SrFe3O(PO4)3 (P21/m): calculated and measured properties

Volume: expt.: 12.16 Å³/atom (diffraction) | calculated: r²SCAN+U 12.35 Å³/atom